PBEsol+SOC gives CuFePd₂ (#69) a DOS within ~0.4 eV of EF of 0.628 states/eV per atom, a largest single-site spin moment (m_max) of 3.170 Bohr magnetons and a magnitude of the largest atomic orbital magnetic moment of 0.085 Bohr magnetons.

optB88-vdW predicts that ordered V₃Mo₁.₅W₀.₅ (#38) has a DOS within ~0.4 eV of EF of 1.064 states/eV per atom.

SOGGA gives As₃Cd₃HgPSb₄ (#160) a DOS within ~0.4 eV of EF of 0.376 states/eV per atom and a ΔH_mix relative to Cd₃HgSb₄As₄ (R3m) and Cd₃HgSb₄P₄ (R3m) of 3.151 meV per atom.

DFT-LDA gives RuSn (#221) (remark: doubtful) a DOS within ~0.4 eV of EF of 0.443 states/eV per atom.

hybrid DFT (HSE06) predicts that BaSrCuO2Se (I4/mmm) (+1.5% biaxial strain in the (001) plane) has a DOS within ~0.4 eV of EF of 0.261 states/eV per atom, an E(ε) − E(0) of 5.369 meV per atom and an average in-plane stress (σxx + σyy)/2 (tensile > 0) of 2.906 GPa.

DFT (PBEsol) predicts that Au₃CuIn₈ (#221) has a DOS within ~0.4 eV of EF of 0.314 states/eV per atom and a highest zone-center phonon frequency of the computed cell of 165.5 cm^-1.

hybrid DFT (HSE06) gives CoZr₂ (#140) a DOS within ~0.4 eV of EF of 0.729 states/eV per atom and a highest zone-center phonon frequency of the computed cell of 211.9 cm^-1.

DFT (PBEsol) predicts that CdIrRuTi (#44) has a DOS within ~0.4 eV of EF of 0.895 states/eV per atom and a highest zone-center phonon frequency of the computed cell of 228.7 cm^-1.

r²SCAN+rVV10 predicts that Ir₃Mn (#10) has a DOS within ~0.4 eV of EF of 0.872 states/eV per atom and a largest single-site spin moment (m_max) of 3.696 Bohr magnetons.

DFT (PBEsol) predicts that GeMo₂O₈Sn (#44) (remark: not the ground state) has a DOS within ~0.4 eV of EF of 0.306 states/eV per atom, a DOS spin polarization near EF of 18.66 %, a G_VRH of 100.3 GPa, an aggregate Young's modulus Y (VRH) of 261.6 GPa, a highest zone-center phonon frequency of the computed cell of 718.0 cm^-1 and a largest single-site spin moment (m_max) of 1.159 Bohr magnetons.

DFT (r2SCAN) gives Zr2Ge (P4/nmm) a DOS within ~0.4 eV of EF of 0.680 states/eV per atom.

vdW-DF3-opt1 gives Ga₅InN₅Sb (#156) a DOS within ~0.4 eV of EF of 0.121 states/eV per atom.

Measurements on Mo (Im-3m) find a plasma energy of 7.46 eV (Drude fit by eye to infrared optical constants). Measurements on Mo (Im-3m) find a product of resistivity and mean free path of 7.7 10⁻¹⁶ Ω m² (film, 295 K, by Fuchs' model, Fuchs-Sondheimer fit of resistivity against thickness). DFT (PBEsol) gives body-centered cubic molybdenum a DOS within ~0.4 eV of EF of 0.666 states/eV per atom, an intraband plasma frequency ωp (isotropic average) of 8.838 eV and a ρ × λ (directional average) of 5.861 10⁻¹⁶ Ω m².

r²SCAN+SOC gives Al₂Au₄BiSb₂Sn₃ (#121) (in the Au₄In₂Sn₃BiSb₂ lattice) a DOS within ~0.4 eV of EF of 0.395 states/eV per atom.

N12 gives Ir₂O₈TaV (#71) ((001) plane strained biaxially by +1%, remaining dimensions unchanged) a DOS within ~0.4 eV of EF of 0.509 states/eV per atom, a largest single-site spin moment (m_max) of 0.000 Bohr magnetons, an E(ε) − E(0) of 4.339 meV per atom and an average in-plane stress (σxx + σyy)/2 (tensile > 0) of 7.010 GPa.

HSEsol gives In₃LaRh₂ (#191) a DOS within ~0.4 eV of EF of 0.566 states/eV per atom.

HLE17 predicts that tellurium (#69) has a DOS within ~0.4 eV of EF of 0.729 states/eV per atom.

DFT (PBEsol) gives Al₃Au₆Nb₂Ta (#65) a DOS within ~0.4 eV of EF of 0.489 states/eV per atom, a G_VRH of 53.69 GPa, an aggregate Young's modulus Y (VRH) of 146.1 GPa, a VRH Poisson's ratio of 0.360, a polycrystalline longitudinal sound velocity of 4.227 km s⁻¹ and a transverse sound velocity vt of the polycrystalline aggregate of 1.976 km s⁻¹.

DFT-LDA gives TaNb2WO6 (R3) a DOS within ~0.4 eV of EF of 0.582 states/eV per atom.

HSE06+D3(BJ) gives ordered V₂Te₀.₂₅Se₀.₇₅ (#107) a DOS within ~0.4 eV of EF of 0.533 states/eV per atom and a ΔH_mix relative to V₂Se (P4/nmm) and V₂Te (P4/nmm) of 12.55 meV per atom.

DFT (PBEsol) gives Ag₂GaPd₂ (#69) a DOS within ~0.4 eV of EF of 0.275 states/eV per atom and a highest zone-center phonon frequency of the computed cell of 230.2 cm^-1.

DFT (r2SCAN) predicts that LaPb₃ (#166) (remark: doubtful) has a DOS within ~0.4 eV of EF of 0.640 states/eV per atom.

DFT (r2SCAN) gives Hf₂Mn₃TiV₆ (#71) a DOS within ~0.4 eV of EF of 0.977 states/eV per atom, a highest zone-center phonon frequency of the computed cell of 301.1 cm^-1 and a ΔH_mix relative to TiV₂Mn (Immm) and HfV₂Mn (Immm) of 4.127 meV per atom.

AM05 predicts that C₆Hf₂Ta₃V (#164) has a DOS within ~0.4 eV of EF of 0.323 states/eV per atom.

vdW-DF3-opt2 gives ScTiSi (P4/nmm) a DOS within ~0.4 eV of EF of 0.922 states/eV per atom.

DFT (r2SCAN) gives ordered HfSi₀.₅Ge₀.₅ (#31) a DOS within ~0.4 eV of EF of 0.243 states/eV per atom, a highest zone-center phonon frequency of the computed cell of 352.1 cm^-1 and a ΔH_mix relative to HfGe (Pnma) and HfSi (Pnma) of 12.15 meV per atom.

DFT-LDA gives Ca3Mg3Ge2O2 (Fmm2) a DOS within ~0.4 eV of EF of 0.114 states/eV per atom and a ΔH_mix relative to Ca₃GeO (Imma) and Mg₃GeO (Imma) of -1.463 meV per atom.

DFT (r2SCAN) predicts that AuCu₂Pd₆Zn₃ (#65) has a DOS within ~0.4 eV of EF of 0.242 states/eV per atom and a highest zone-center phonon frequency of the computed cell of 227.9 cm^-1.

r²SCAN+SOC gives Pb₆S₅ (#12) a DOS within ~0.4 eV of EF of 0.316 states/eV per atom.

vdW-DF-cx predicts that AgAu₂Ta₃ (#12) has a DOS within ~0.4 eV of EF of 0.796 states/eV per atom and a ΔH_mix relative to TaAu (P4/mmm) and TaAg (P4/mmm) of -12.46 meV per atom.

v2-sregTM gives C₆Ge₅W (#21) (12 GPa) a DOS within ~0.4 eV of EF of 0.332 states/eV per atom.

DFT (r2SCAN) gives BaSrF2 (C2/m) a DOS within ~0.4 eV of EF of 0.327 states/eV per atom.